DFT results

## EuIrGe3 (space group I4mm)
LAK results
lattice constant a: 4.468 Å
lattice constant c: 10.178 Å
expt.: a = 4.43, c = 10.041 Å (tetragonal BaNiSn3-type, powder XRD)

## filled skutterudite LaFe4Sb12
PBE+D3 results
bulk modulus: 98 GPa
expt.: bulk modulus = 89 GPa (skutterudite, 298 K, 99% dense)

## Zn2P2S6 (space group C2/m)
r2SCAN meta-GGA results
cohesive energy: 3.25 eV per atom

## tetragonal Na3SbS4 (space group P-421c)
r2SCAN+D3 results
lattice constant a: 7.046 Å
lattice constant c: 7.233 Å
expt.: a = 7.16, c = 7.291 Å (tetragonal, powder, structural analysis from earlier work)

## Ba2CuTeO6 (space group C2/m), on the r2SCAN structure
PBE0 results
computed least direct gap: 4.32 eV

## NaBrO3 (space group P2_13)
r2SCANh results
isotropic shear modulus: 19.3 GPa
isotropic Young's modulus: 48.4 GPa
isotropic Poisson's ratio: 0.256
elastic constant C11: 63.3 GPa
elastic constant C12: 17.9 GPa
elastic constant C13: 17.9 GPa
expt.: shear modulus = 16.68 GPa (cubic, single crystal, 298 K, Hill average of single-crystal constants, adiabatic, ultrasonic pulse), Poisson's ratio = 0.265 (cubic, single crystal, 298 K, Hill average of single-crystal constants, adiabatic, ultrasonic pulse), C11 = 55.8 GPa (at 298 K, by ultrasonic pulse superposition), C12 = 16.28 GPa (single crystal)

## α-MoO3 (space group Pnma)
HSE06 hybrid DFT results
remark: it relaxed far from the starting structure
volume: 14.6 Å³/atom
expt.: volume = 12.68 Å³/atom (diffraction)

## covellite CuS
DFT (PBEsol) results
lattice constant a: 3.739 Å
lattice constant c: 16.178 Å
expt.: a = 3.79 Å (covellite)

## Ba2BiInS5 (space group Cmc2_1)
rVV10 results
volume: 28.0 Å³/atom
expt.: volume = 27.36 Å³/atom (293 K, diffraction)

## Sc5Pb3 (space group P63/mcm)
r2SCANh results
net magnetic moment: 0.00 μB/atom

## Ni (space group Fm-3m)
DFT (PBE) results
longitudinal speed of sound: 6.05 km/s
transverse speed of sound: 3.28 km/s
Debye temperature: 486 K
expt.: longitudinal speed of sound = 5850 m/s, or 5.85 km/s, transverse speed of sound = 3078 m/s (293 K, unmagnetized, hard), Debye temperature = 440 K (calorimetric)

## LiF (space group Fm-3m)
vdW-DF-cx results
computed band gap: 9.07 eV
expt.: band gap = 14.0 eV